- TiPtSi (space group #216): WC theoretical smallest direct gap 1.734 eV
- LiInSe2 (space group #115): MACE-MPA-0+D3(BJ) (machine-learned potential) elastic constant C44 21.74 GPa, Poisson's ratio (Hill average) 0.330, longitudinal speed of sound in a polycrystal 3.538 km/s, transverse speed of sound in a polycrystal 1.783 km/s, elastic Debye temperature 202.4 K [lab value: LiInSe2 (Pna21): Debye temperature 265 K (calorimetric, adiabatic microcalorimetry from 2 K)]
- SnC (space group #225): DFT (PBE) density of states within about 0.2 eV of the Fermi level 0.445 states/eV per atom, mean Fermi velocity 6.599 10⁵ m/s, shear modulus (Hill average) 98.50 GPa, Young's modulus (Hill average) 237.3 GPa, elastic constant C11 242.2 GPa, elastic constant C12 79.51 GPa
- stannite Cu2ZnSiTe4 (space group I-42m), on the lattice of Cu2CdSiTe4: RPBE+D3 theoretical smallest direct gap 0.167 eV [lab value: unstrained Cu2ZnSiTe4 (tetragonal, I-42m): band gap 1.47 eV]
- CdZnSSe (space group P3m1), +1% biaxial strain in the (0001) plane: HSE06@PBE theoretical band gap 1.46 eV [lab value: Cd0.5Zn0.5S0.5Se0.5 (wurtzite, P63mc): band gap 2.45 eV (film, 300 K, optical transmission)]
- ordered Ga0.5Al0.5N (space group #156), +1% isotropic strain within the (11-20) plane: DFT (PBE) energy relative to the unstrained cell 2.434 meV/atom, mean in-plane stress, positive in tension 3.784 GPa
- hexagonal CdS, under +2.25% shear between [11-20] and [0001]: MACE-MPA-0+D3(BJ) (machine-learned potential) (remark: without LO-TO splitting) highest zone-center phonon frequency 289 cm⁻¹ [lab value: CdS (F-43m): highest zone-centre phonon 246 cm⁻¹ (film, 4.1 nm, 100 K, in situ resonant Raman)]
- ordered Cs0.5Rb0.5CaI3 (space group #123): HSE06@PBE theoretical smallest direct gap 4.838 eV
- AuMn (space group Pm-3m), on the lattice of NiMn: DFT (r2SCAN) net magnetic moment 1.97 μB per atom
- W2GeSi3 (space group I41md), +1% uniaxial strain along [001]: DFT (r2SCAN) mean transverse strain -0.171 %
- alpha-CsPbI3 (space group #221): AM05 volume 49.6 Å³ per atom [lab value: CsPbI3 (Pnma): volume 44.39 Å³/atom (293 K, diffraction)]
- Cu2PBr (space group P3m1): PBE+D3(BJ) density 5.306 g/cm³, mean distance to the nearest neighbour 2.330 Å, lattice constant a 3.822 Å, lattice constant c 17.66 Å, mean distance from the P site to its first shell of neighbours 2.221 Å
- Bi2O2Se (space group #139): HSE06@PBE theoretical smallest direct gap 2.245 eV
- cubic perovskite BaPbO3: DFT (PBE) bulk modulus 92 GPa
- cubic CsPbF3, -1% isotropic strain within the (001) plane: MACE-MPA-0 (machine-learned potential) energy relative to the unstrained cell 1.355 meV/atom, mean in-plane stress, positive in tension -0.939 GPa
- Mn2PBr (space group #156): DFT-LDA (remark: doubtful) density of states within about 0.2 eV of the Fermi level 0.567 states/eV per atom, spin polarisation near the Fermi level -41.07 %
- Zr2CoGe4 (space group Cmcm): DFT (PBE) volume 17.2 Å³ per atom
- KRbO8I2 (space group R-3m): MACE-MPA-0 (machine-learned potential) elastic constant C11 5.30 GPa, elastic constant C12 0.71 GPa, elastic constant C13 3.26 GPa, elastic constant C33 29.80 GPa, elastic constant C44 -2.69 GPa
- HfVSi2 (space group #166): PET-OMat-S (machine-learned potential) (remark: without LO-TO splitting) highest zone-center phonon frequency 388 cm⁻¹
- SbGaSe2Te (space group #160): optB88-vdW formation energy -0.25 eV per atom
- CSi2 (space group #8): DFT (r2SCAN) (remark: doubtful: it includes the strain energy of another functional's geometry) formation energy 0.21 eV per atom
- Ti2W5 (space group #69), uniaxially strained by +2% along [100]: BLYP volume 16.9 Å³ per atom
- Zn2SbBr (space group R-3m): DFT (PBE) volume 24.3 Å³ per atom
- NbCu (space group #187): DFT (PBE) formation energy 0.23 eV per atom
- ordered AlSb0.75As0.25 (space group #215): DFT (PBEsol) volume 27.6 Å³ per atom
- GdRu2Pb2 (space group #139): PET-OMat-S (machine-learned potential) (remark: without LO-TO splitting) highest zone-center phonon frequency 211 cm⁻¹
- FeCoNi (space group Imm2): DFT (PBEsol) density of states within about 0.2 eV of the Fermi level 1.124 states/eV per atom, mean Fermi velocity 2.479 10⁵ m/s, spin polarisation near the Fermi level -66.80 %, largest spin moment on one atom 2.512 μB
- YSc4GaN6 (space group #65): PET-MAD-S 1.6 (machine-learned potential) lowest optical phonon at the zone centre (negative if imaginary) -143.8 cm⁻¹
- ordered Ga0.5Al1.5O3 (space group #146), uniaxially strained by +2% along [11-20]: PET-OMAD-S (machine-learned potential) energy relative to the unstrained cell 3.917 meV/atom, uniaxial stress, positive in tension 7.097 GPa
- Cs3YBr6 (space group #225), pressurized to 1.5 GPa: DFT (PBEsol) (remark: doubtful) hole mass (harmonic mean over directions) 2.183 m_e
- Ga2Al2N3As (space group P3m1), +1% uniaxial strain along [11-20]: r²SCAN+rVV10 density of states within about 0.2 eV of the Fermi level 0.128 states/eV per atom
- MnCoPdNi (space group #25), +1.5% isotropic strain within the (100) plane: DFT (PBEsol) longest distance from Ni to its first shell of neighbours 2.724 Å, strain normal to the (100) plane -0.879 %